First-principles data

formula, space group, functional, result, experimental value
Ca(OH)₂·H₂O, Pmc2₁, r²SCAN+D3, calculated density 2.35 g/cm^3; energy relative to competing phases 8 meV atom⁻¹, -
CoO, P3̄m1, r²SCAN+U, V/N 9.9 Å^3/atom, CoO (Fm-3m): volume 9.65 Å³/atom (diffraction)
Be₂NaBO₃F₂, P6₃, r2SCAN meta-GGA, V/N 8.3 Å^3/atom, Be2NaBO3F2 (C2): volume 10.66 Å³/atom (diffraction)
Pd₂UGe₂, I4/mmm, r2SCAN meta-GGA, calculated density 10.69 g/cm^3; atomization energy per atom 4.88 eV per atom; D(EF) 0.661 per eV per atom, -